DFT results

| Formula | Space group | System | measured | Functional | E_vac − E_F [eV] |
|---|---|---|---|---|---|
| Os | P63/mmc | (10-11) surface, 12.5 Å film | Os (P63/mmc): work function 4.84 eV (experimental value quoted from Kawano's 2008 review) | PBEsol | 5.37 |
| Ta2VW3 | Cmmm | (010) facet, 4.5 Å thin film | - | PBEsol | 4.77 |